Compound, Space group, Case, Functional, Remark, Result, measured
YAcNa2Te4, "P2/m, #10", -, MS0, -, direction-averaged hole mass mh (harmonic mean) 0.452 mₑ, -
GaAl2MoSc2, "C2/m, #12", -, PET-OMAD-S (machine-learned potential), without LO-TO splitting, maximum zone-center phonon frequency (no LO-TO splitting) 420 1/cm, -
AuLa2, "Fm-3m, #225", -, OFR2, -, volume per atom 32.1 Å³ per atom, -
Au3Pt, "C2/m, #12", +2.4% biaxial (001) strain at constant perpendicular cell length, HISS+SOC, "doubtful: the average over energy may be far from the value at the Fermi level itself, and can even change the other way", density of states N(E) averaged over approximately EF ± 0.2 eV 0.289 states/eV per atom, -
GaAl2Ag3Sc3Li3, "Imm2, #44", under biaxial strain of +0.5% in the (001) plane, r²SCAN, -, softest optical mode frequency at q = 0 (negative if unstable) 69.35 1/cm, -
Sn3Cu2La, "P6/mmm, #191", -, optB86b-vdW, -, formation enthalpy -0.24 eV atom⁻¹, -
Ag2CuIn, I4/mmm, on the lattice of Pd2CuIn, GGA-PBEsol, -, basal-plane ρλ 8.351 10⁻¹⁶ Ω m²; ρλ figure of merit for c-axis transport 7.705 10⁻¹⁶ Ω m², -
Y2TeSe3, "P-4m2, #115", -, PBEsol+SOC, -, density of states N(E) averaged over approximately EF ± 0.2 eV 0.166 states/eV per atom, -
hexagonal Mg3BN3, -, uniaxial strain ε = +1.5% along [1-100], GGA-PBEsol, doubtful, low-frequency dielectric constant 9.4, -
Hf2SiGe, Amm2, -, GGA-PBEsol, -, "density of states N(E) averaged over approximately EF ± 0.2 eV 0.254 states/eV per atom; shear modulus (VRH average) 84.37 GPa; Hill-averaged Young's modulus 213.2 GPa; Drude ħω_p (rms average over x, y and z) 3.474 eV; direction-averaged ρλ 26.16 10⁻¹⁶ Ω m²; Poisson's ratio (Hill) 0.264", -
GaAlN2, "R-3m, #166", -, HSE06, -, calculated smallest direct gap 4.246 eV, -
Zn2PdHf, "F-43m, #216", -, TM, -, formation enthalpy -0.41 eV atom⁻¹, -
M-YTaO4, C2/c, -, GGA-PBEsol, -, volume per atom 12.1 Å³ per atom, YTaO4 (P2/c): volume = 12.25 Å³/atom (diffraction)
Al4Rh2Ir, "Cmmm, #65", -, r²SCAN, -, length of lattice vector a 5.777 Å; lattice parameter b 8.468 Å; c 4.213 Å; ρ 8.154 g cm⁻³; mean NN distance 2.558 Å, -
GaAu2Ba, "R-3m, #166", -, r²SCAN, -, "density of states N(E) averaged over approximately EF ± 0.2 eV 0.434 states/eV per atom; Fermi-surface average of vF 7.459 10⁵ m/s; Drude ħω_p (rms average over x, y and z) 5.607 eV; in-plane Drude plasma frequency 6.701 eV; direction-averaged ρλ 14.62 10⁻¹⁶ Ω m²; basal-plane ρλ 10.49 10⁻¹⁶ Ω m²", -
Cu3Hg2S5, "R3m, #160", -, r²SCAN, without LO-TO splitting, maximum zone-center phonon frequency (no LO-TO splitting) 319 1/cm, -
AgNiIrBa, "R3m, #160", -, HSE06, -, calculated electronic band gap 0.00 eV, -
ZnSc3C, "Pm-3m, #221", -, HSE06, -, volume per atom 18.3 Å³ per atom, -
MnCo2Ge, Fm-3m, +1.6% uniaxial strain along [111], rev-vdW-DF2+SOC, -, magnetic moment per atom 1.25 μB/atom, unstrained MnCo2Ge (Fm-3m): saturation moment per atom = 1.27 μB (magnetisation measurement)
WVNb, "I4mm, #107", -, r²SCAN, -, softest optical mode frequency at q = 0 (negative if unstable) 177.4 1/cm, -
SnZrTiC, "P6_3mc, #186", keeping the ScZrSnC lattice, HSE06, -, calculated electronic band gap 0.00 eV, -
NaSbOCl4, "C2/m, #12", -, rVV10, doubtful, softest optical mode frequency at q = 0 (negative if unstable) -79.90 1/cm, -
GeSi2, C2/m, -, GW (G0W0@HSE06), -, calculated electronic band gap 1.13 eV, -
chalcopyrite CdGeAs2, -, "uniaxial [110] strain of +3%, laterally clamped", GAM, -, strain energy 5.429 meV/atom; axial stress under uniaxial loading (tensile positive) 2.212 GPa, -
BSiPN4, "R3, #146", under biaxial strain of +4.5% in the (10-10) plane, r²SCAN, -, softest optical mode frequency at q = 0 (negative if unstable) 252.5 1/cm; ⟨ε∞⟩ 3.649; mean long-wavelength refractive index 1.910, -
CoMn2CrTa2, "C2/m, #12", -, HSE06, -, density of states N(E) averaged over approximately EF ± 0.2 eV 0.577 states/eV per atom, -
Mg3HgS2Te2, "P3m1, #156", -, MACE-MPA-0 (machine-learned potential), without LO-TO splitting, maximum zone-center phonon frequency (no LO-TO splitting) 347 1/cm, -
LuSi2TaO8, "I-4, #82", -, GGA-PBEsol, without LO-TO splitting, maximum zone-center phonon frequency (no LO-TO splitting) 868 1/cm, -
ScZnGaAl, Pmmm, -, LDA, -, formation enthalpy -0.52 eV atom⁻¹, -
Y3Ir2CuAl3, P-62m, on the lattice of Y3Ni2CuAl3, HISS, -, calculated electronic band gap 0.00 eV, -
MoSc3, "Immm, #71", -, GGA-PBEsol, -, volume per atom 20.0 Å³ per atom, -
Ag2TlInI4, P2/m, -, GGA-PBEsol, doubtful, direction-averaged hole mass mh (harmonic mean) 0.478 mₑ, -